Calculated properties

According to r2SCAN, zirconium nickel platinum arsenide (Zr₃Ni₂Pt₂As₄) in Pm has a volume of 17.2 Å³ per atom.

At the r2SCAN level, BaAu2 in I41/amd shows a volume of 29.1 Å³ per atom. In experiments on BaAu2 (P6/mmm), the volume is 27.44 Å³/atom (diffraction).

At the r2SCAN level, yttrium rhenium silicide (Y₂Re₃Si₅) in P4/mnc shows a volume of 16.5 Å³ per atom.

At the r2SCAN level, chromium rhodium silicide (Cr₅Rh₆Si) in Immm shows a volume of 13.4 Å³ per atom.

At the r2SCAN level, intermetallic Nb₃Fe₈Pt in R3m shows a volume of 13.3 Å³ per atom.

At the r2SCAN+rVV10 level, sodium lead iodide (Na₆PbI₈) in Fm3̄m shows a volume of 34.9 Å³ per atom.

According to r2SCAN+rVV10, C2H14F4O5SZr in P-1 has a volume of 9.1 Å³ per atom. When C2H14F4O5SZr (P-1) is measured, the volume is 9.93 Å³/atom (293 K, diffraction).

According to r2SCAN+rVV10, Rb3UPu3S8 in R-3m has a volume of 30.0 Å³ per atom.

According to r2SCAN, intermetallic Zr₃Pd₂Cu in P4/mmm has a volume of 18.1 Å³ per atom.

According to r2SCAN+U+rVV10, BrCs₂I₅Mo in I4mm has a volume of 40.1 Å³ per atom.

At the r2SCAN level, scandium indium selenide (Sc₃InSe) in P2₁/m shows a volume of 22.2 Å³ per atom.

At the r2SCAN level, intermetallic Ni₅Ir₄ in I4/mmm shows a volume of 12.3 Å³ per atom.

According to r2SCAN, francisite-type ClCu₃ErO₈Se₂ has a volume of 13.7 Å³ per atom. In the lab, it shows a volume of 13.80 Å³/atom (293 K, diffraction).

At the r2SCAN+rVV10 level, strontium lanthanum silver sulfide (SrLaAgS₃) in Pnma shows a volume of 25.2 Å³ per atom.

At the r2SCAN level, intermetallic RbKAl₂Sn₂ in P4mm shows a volume of 31.4 Å³ per atom.

According to r2SCAN, titanium niobium tin nitride (Ti₃NbSn₂N₂) in P3m1 has a volume of 14.7 Å³ per atom.